Calculated properties

Q: What does PET-OMat-S (machine-learned potential) give for cubic Fe5Hf (F-43m) (at a pressure of 7.5 GPa)?
A: The min. optical phonon freq. at Γ (imag. as negative) is 163.2 cm⁻¹.

Task: estimate the PET-OMat-S (machine-learned potential) result for L12 Fe3Ga (Pm-3m) (+2% biaxial strain in the (001) plane, other dimensions held).
Answer: total energy per atom referenced to zero strain 7.764 meV atom⁻¹ and average in-plane normal stress (+ tensile, − compressive) 5.065 GPa

Q: What does DFT-PBEsol give for trigonal ClMgPSr (P3m1)?
A: The computed electronic band gap is 2.05 eV.

Q: What does DFT-PBEsol give for cubic Li3Tl (Fm-3m) (at a pressure of 3 GPa) (remark: without LO-TO splitting)?
A: The highest phonon wavenumber at q = 0 (without LO–TO splitting) is 387 cm⁻¹.

Q: What does PET-OMAD-S (machine-learned potential) give for monoclinic Al2Cu3GaS6 (C2/m)?
A: The GH is 20.16 GPa, the Hill Young's modulus EH is 55.67 GPa, the highest Γ-point phonon frequency of the simulation cell is 461.1 cm⁻¹, the mixing energy relative to CuGaS2 and CuAlS2 in the R-3m structure is 1.159 meV atom⁻¹, the νH is 0.381 and the longitudinal wave velocity of the polycrystalline aggregate is 5.252 km s⁻¹.

Task: estimate the PBE0 result for CaSnO3 (R-3).
Answer: computed electronic band gap 5.59 eV
In the lab, it shows a band gap of 4.4 eV (powder, optical absorption).

Task: estimate the DFT (LDA) result for MoSSe (P21/m) (on the lattice of ZrSSe).
Answer: computed electronic band gap 0.00 eV
In experiments on MoSSe (Janus 1H monolayer, P3m1), the optical gap is 1.75 eV (monolayer, 77 K, photoluminescence).

Q: What does DFT (r2SCAN) give for LuScAl4S8 (C2/m) (remark: without LO-TO splitting)?
A: The highest phonon wavenumber at q = 0 (without LO–TO splitting) is 393 cm⁻¹.

Q: What does SOGGA give for orthorhombic N3TiZr2 (Immm)?
A: The density of states within about 0.2 eV of the Fermi energy is 0.386 states/eV per atom.

Task: estimate the vdW-DF3-opt2 result for monoclinic Cu2Ga2S3Se (C2) (remark: doubtful: it includes the strain energy of another functional's geometry).
Answer: mixing energy relative to CuGaSe2 and CuGaS2 in the I-42d structure 4.732 meV atom⁻¹

Task: estimate the DFT-PBEsol result for tetragonal IrMoTa2 (P4/mmm) (with the lattice vectors of Ta2MoCo).
Answer: computed electronic band gap 0.00 eV

Q: What does HSEsol give for tetragonal GePW2 (P4mm) (remark: without LO-TO splitting)?
A: The highest phonon wavenumber at q = 0 (without LO–TO splitting) is 341 cm⁻¹.

Task: estimate the HSE06+D3(BJ) result for monoclinic S2Se2SnV (Pm) (at a pressure of 6 GPa).
Answer: average volume per atom 18.5 Å3/atom

Q: What does HISS give for Mg2Rh (C2/c) (remark: without LO-TO splitting)?
A: The highest phonon wavenumber at q = 0 (without LO–TO splitting) is 385 cm⁻¹.

Task: estimate the DFT (r2SCAN) result for rhombohedral CoCrF6 (R-3) (remark: not the ground state).
Answer: average volume per atom 11.8 Å3/atom

Task: estimate the DFT (LDA) result for tetragonal NiTi2 (I4/mmm).
Answer: average volume per atom 13.6 Å3/atom
As measured, NiTi2 (Fd-3m) has a volume of 15.11 Å³/atom (diffraction).

Q: What does DFT (r2SCAN) give for orthorhombic As4In5P (Imm2)?
A: The unit-cell parameter a is 4.293 Å, the b is 21.46 Å, the cell length c is 6.062 Å, the density ρ is 5.381 g cm⁻³ and the average nearest-neighbour interatomic distance is 2.611 Å.

Q: What does r²SCAN+D3(BJ)-ATM+SOC give for rhombohedral Ag3C6Li2Na (R32)?
A: The average volume per atom is 17.5 Å3/atom.

Q: What does DFT-PBEsol give for trigonal AlGa3N2P2 (P3m1) (+1.5% uniaxial strain parallel to [11-20]) (remark: doubtful)?
A: The room-temperature resistivity is 51.8 micro-ohm cm.

Task: estimate the PET-MAD-S 1.6 (machine-learned potential) result for tetragonal AlBa2 (I4/mmm).
Answer: average volume per atom 44.9 Å3/atom

Q: What does vdW-DF3-opt2 give for rhombohedral AlBaZn2 (R-3m)?
A: The computed electronic band gap is 0.00 eV.

Q: What does DD-PBE0 give for Mg2NaAlTe4 (I-42m) (on the lattice of Mg2AgAlTe4)?
A: The computed smallest valence-to-conduction band gap at the same k-point is 3.714 eV.

Task: estimate the DFT-PBEsol result for trigonal AlPSi (P3m1) (biaxial ε∥ = -3%, (0001) plane).
Answer: computed electronic band gap 0.50 eV

Task: estimate the DFT (r2SCAN) result for wurtzite-kesterite Ag2S4SiZn ([001] axis strained by -3%, remaining dimensions unchanged) (remark: without LO-TO splitting).
Answer: highest phonon wavenumber at q = 0 (without LO–TO splitting) 533 cm⁻¹

Q: What does SCAN give for A15 GaMo3?
A: The density of states within about 0.4 eV of the Fermi energy is 0.418 states/eV per atom.

Q: What does CHGNet 0.3.0 (machine-learned potential) give for NbPt3 (Pm-3m)?
A: The min. optical phonon freq. at Γ (imag. as negative) is 26.40 cm⁻¹.

Task: estimate the B3LYP result for orthorhombic calcium metaborate (CaB2O4) (Cccm).
Answer: average volume per atom 9.9 Å3/atom
As measured, CaB2O4 (Pccn) has a volume of 10.35 Å³/atom (diffraction).

Q: What does SevenNet-l3i5 (machine-learned potential) give for cubic BaGaIrTi (F-43m) (remark: doubtful: the cell is unstable against strain in DFT)?
A: The bulk modulus B0 is 104 GPa.

Q: What does DFT (r2SCAN) give for tetragonal Al2BP3 (I-4m2) (under +4.5% shear between [001] and [110])?
A: The average nearest-neighbour interatomic distance is 2.191 Å, the shortest bond length from Al to its first coordination sphere is 2.302 Å and the longest Al bond length in the first coordination shell is 2.345 Å.

Task: estimate the hybrid DFT (HSE06) result for rhombohedral P2YZr (R-3m).
Answer: min. optical phonon freq. at Γ (imag. as negative) 146.6 cm⁻¹

Q: What does DFT (r2SCAN) give for NiCu3Al4 (P4/mmm)?
A: The density ρ is 5.898 g cm⁻³, the average nearest-neighbour interatomic distance is 2.522 Å, the unit-cell parameter a is 2.915 Å, the cell length c is 11.84 Å and the mean distance between the nickel site and the 14 closest atoms is 2.669 Å.

Task: estimate the hybrid DFT (HSE06) result for orthorhombic AlHg2 (Cmmm).
Answer: average volume per atom 22.4 Å3/atom